Simulation summary

InSb2Zr in Amm2, orthorhombic | r2SCAN | volume 25.1 Å³ per atom
As4B4GaSb in I-4, tetragonal | PET-OMAD-S (machine-learned potential) | volume 15.9 Å³ per atom
AlB2-type scandium diboride, uniaxial strain ∥ [0001]: -1.5% | rVV10 | volume 10.0 Å³ per atom [experimental value: unstrained ScB2 (P6/mmm): volume 10.08 Å³/atom (diffraction)]
P2ScTi in R-3m, rhombohedral, at a pressure of 15 GPa | r2SCAN | volume 15.3 Å³ per atom
NaLiO2 in P63/mmc | SevenNet-0 (machine-learned potential) | volume 10.7 Å³ per atom
H4LaY in P4/mmm, tetragonal, 1:1 superlattice | HSE06 | volume 13.3 Å³ per atom
CaCd2Y in Fm-3m, cubic | rMS-RPBEl | volume 27.3 Å³ per atom
ZrAuIn2 in P4/mmm | HSE06 | volume 20.6 Å³ per atom
MgCd4Se5 in R3m, +1.2% biaxial strain in the (0001) plane | HSE06 | volume 28.9 Å³ per atom
CuSe2Tl in I-42d, tetragonal | PBEsol | volume 25.2 Å³ per atom [experimental value: volume 24.81 Å³/atom (diffraction)]
Cd4GeS5 in I4/mmm, tetragonal | r2SCAN | volume 20.2 Å³ per atom
BaBi10Sr in C2/m, monoclinic | PBEsol | volume 32.7 Å³ per atom
alpha-PbO in P4/nmm, +3% biaxial strain in the (110) plane | LDA | volume 20.5 Å³ per atom [experimental value: unstrained PbO (P4/nmm): volume 19.83 Å³/atom (295 K, diffraction)]
IrNiPdTa in I-4m2, tetragonal | PBEsol | volume 14.0 Å³ per atom
FrO2Pt in Cmcm, orthorhombic | HSE06 | volume 26.4 Å³ per atom
PtV4 in C2/m, monoclinic | r2SCAN+rVV10 | volume 13.4 Å³ per atom